First-principles data

- pilsenite (Bi4Te3) [R-3m], +3% biaxial strain in the (0001) plane, other dimensions held: DFT-LDA strain energy 19.17 meV atom⁻¹, average in-plane stress (σ$_{xx}$ + σ$_{yy}$)/2 (tensile > 0) 2.886 GPa
- TiNi$_{2}$Sb [P6$_{3}$/mmc]: DFT (PBEsol) N(E) within ~0.2 eV of E$_{F}$ 0.729 states/eV per atom
- MnP-type iron monoarsenide, +1.2% [001]/[100] shear strain: DFT (PBE) avg. NN distance r$_{NN}$ 2.336 Å, smallest first-neighbour distance of arsenic 2.326 Å, distance from arsenic to the furthest atom in its first coordination sphere 2.512 Å
- Au$_{2}$In$_{2}$SnSb [P$\bar{4}$m2]: RPBE V/N 27.0 Å^3/atom
- cubic disilver oxide, (001)-plane biaxial strain: -0.8%: MACE-MPA-0+D3(BJ) (machine-learned potential) (remark: without LO-TO splitting) ω$_{max}$(Γ) 524 1/cm; vs experimental value: unstrained Ag2O (Pn-3m): highest zone-centre phonon = 540 cm⁻¹ (powder, 300 K, far-infrared absorption)
- ordered ZnGe$_{0.5}$Si$_{0.5}$N$_{2}$ [Pc]: PBE+D3 m$_{e}$* 0.26 mₑ
- In$_{2}$GaP$_{2}$As [Imm2]: HSE06@PBE calculated smallest valence-to-conduction band gap at the same k-point 1.247 eV
- WS2, sheet, +1% biaxial strain in its plane: GFN1-xTB (tight binding) calculated smallest valence-to-conduction band gap at the same k-point 1.991 eV